Calculated properties

| Crystal | Symmetry | experiment | Theory | Formation energy [eV/atom] |
|---|---|---|---|---|
| Tb2Cu3Ga5 | P-4m2 | - | r²SCAN | -0.52 |
| GeSiTe3 | P1 | - | r2SCAN+rVV10 | -0.07 |
| gadolinium ditelluride | P4/nmm | - | r²SCAN | -1.37 |
| Sr6Mn3FeO14 | Amm2 | - | r²SCAN | -2.63 |
| La2Ga6Al | P-3m1 | - | r²SCAN | -0.58 |
| Ba4CaPdSi8B4O28 | Fmm2 | - | r²SCAN | -2.98 |
| TaRuPd2 | I4/mmm | - | r²SCAN | -0.29 |
| Cu2CdSiTeS3 | Cm | - | r²SCAN | -0.50 |
| PtTl | P63/mmc | - | r²SCAN | -0.19 |
| ScTi2N2 | Immm | - | r²SCAN | -1.70 |
| Sc2Mo | P4/nmm | - | r²SCAN | 0.04 |
| low-temperature Mn4Al11 | - | formation enthalpy = -318.1 kJ/mol, or -0.2198 eV/atom | r²SCAN | -0.22 |
| La2Zn6Ge3 | P-62m | - | r²SCAN | -0.52 |
| Ti2In2N | R-3m | - | GGA-PBEsol | -0.93 |
| AgFe2Cl6 | C2 | - | r2SCAN+U+rVV10 | -0.94 |
| SrCd3O4 | Cmmm | - | r2SCAN+rVV10 | -1.73 |
| CuNbO3F | P-1 | - | r2SCAN+rVV10 | -2.32 |
| MgFeGaO4 | Imma | - | HSE | -2.15 |
| bismuth orthovanadate | Pbcn | - | HSE | -1.95 |
| Zn2Zr3O8 | P63mc | - | r²SCAN | -2.92 |
| ScAg3Zn8 | P3m1 | - | LDA | -0.15 |
| Ru2TiGe | Fm-3m | - | r²SCAN | -0.76 |
| Sc2PdAg | P4/mmm | - | r²SCAN | -0.58 |
| MgBe4Te5 | I-4m2 | - | r2SCAN+rVV10 | -0.54 |
| CuSbTe | Pnma | - | r²SCAN | -0.08 |
| Hf2Zr2N3 | C2/m | - | r²SCAN | -1.68 |
| Ti3CuGa2 | Cmmm | - | r²SCAN | -0.41 |
| U2Ge3Si3 | Pmmm | - | r²SCAN | -0.28 |
| Pb2Te5 | P1 | - | r2SCAN+rVV10 | -0.18 |
| ZnSbO3 | R3 | - | r2SCAN+rVV10 | -1.46 |
| gadolinite-(Y) (Y2Be2FeSi2O10) | - | - | r²SCAN | -3.15 |
| Pr5Ge3O13 | P63/m | - | HSE | -2.72 |